Calculated properties

Calculations on Mn1 Rh4 Zr5 (No. 123) with HSE06 hybrid DFT yield a volume per atom of 17.2 Å³ per atom.

Calculations on Ge1 Pd7 (No. 225) (+2.4% biaxial strain in the (001) plane) with r2SCAN meta-GGA yield a volume per atom of 15.0 Å³ per atom.

Calculations on Fe1 P1 Se1 (No. 14) with r2SCAN meta-GGA yield a volume per atom of 14.4 Å³ per atom.

Calculations on Ag3 In4 Ni5 (No. 156) with DFT (PBEsol) yield a volume per atom of 15.1 Å³ per atom.

Calculations on Al8 As3 Sb5 (No. 160) (R3m order with 12% unlike pairs) with DFT (PBEsol) yield a volume per atom of 26.9 Å³ per atom.

With HSE06 hybrid DFT, we obtain for GeSe2 (I-42d) (+2.4% biaxial strain in the (001) plane) a volume per atom of 29.3 Å³ per atom.

With rev-vdW-DF2, we obtain for C10H4Cl5NO2S (No. 2) (-3% uniaxial strain along [001]) a volume per atom of 14.9 Å³ per atom. Measurements on unstrained C10H4Cl5NO2S (P-1) find a volume of 15.86 Å³/atom (294 K, diffraction).

Calculations on C6H4BrNO2 (No. 2) (at 1.5 GPa) with r2SCAN+D3(BJ)-ATM yield a volume per atom of 10.4 Å³ per atom. Experiment gives C6H4BrNO2 (P-1) at ambient pressure a volume of 11.70 Å³/atom (100 K, diffraction).